Calculated properties

In experiments on Bi2Se3 (R-3m), the volume is 28.38 Å³/atom (diffraction). LDA gives rhombohedral Bi2Se3 (space group R-3m) an atomic volume of 27.2 Å3/atom. r2SCAN predicts that tetragonal Cs2PbSnBr2Cl4 (space group I4/mmm) has an atomic volume of 37.2 Å3/atom. GFN1-xTB (tight binding) predicts that orthorhombic InAl5P2As4 (space group Pmm2) ((010) in-plane biaxial strain of -1.2%) has an atomic volume of 21.9 Å3/atom. SevenNet-0 (machine-learned potential) predicts that antiperovskite Li3OF (space group Pm-3m) has an atomic volume of 9.9 Å3/atom. r2SCAN predicts that orthorhombic Zr2V3W4Mo intermetallic (space group Cmm2) (under uniaxial strain of +1% in the [010] direction) has an atomic volume of 16.1 Å3/atom. SevenNet-0+D3(BJ) (machine-learned potential) gives Ba2BiTaO6 (space group R-3) (+0.8% biaxial strain in the (0001) plane) an atomic volume of 16.1 Å3/atom. PET-OMAD-S (machine-learned potential) predicts that ZnSiN2 (space group P-6m2) has an atomic volume of 10.0 Å3/atom. PBE predicts that Cu3Sc2AlO6 (space group C2/m) has an atomic volume of 12.1 Å3/atom. In experiments on CrSn2 (Fddd), the volume is 19.68 Å³/atom (diffraction). PBE gives CrSn2 (space group P6422) (remark: not the ground state) an atomic volume of 21.7 Å3/atom. PBEsol gives orthorhombic ordered SrHf0.5Zr0.5O3 (space group Pmna) an atomic volume of 13.6 Å3/atom. As measured, unstrained AlH3 (Pnnm) has a volume of 9.52 Å³/atom (293 K, diffraction). RPBE gives gamma-AlH3 (under uniaxial strain of +2% in the [100] direction) an atomic volume of 10.1 Å3/atom. PBE gives rhombohedral ordered In0.8Ga0.2Sb (space group R3m) (under uniaxial strain of -0.5% in the [11-20] direction) an atomic volume of 35.1 Å3/atom. MACE-MPA-0+D3(BJ) (machine-learned potential) gives monoclinic ordered ZnSe0.4Te0.6 (space group Cm) an atomic volume of 26.1 Å3/atom. PBEsol gives TaSnS4 (space group Cmmm) (at 3 GPa) an atomic volume of 21.0 Å3/atom. PBE+D3(BJ) gives SrPbPI (space group Pmm2) an atomic volume of 43.2 Å3/atom. PBE predicts that rhombohedral lanthanum nickel zinc sulfide La2NiZnS6 (space group R-3) ((0001) in-plane biaxial strain of +2%) has an atomic volume of 20.3 Å3/atom.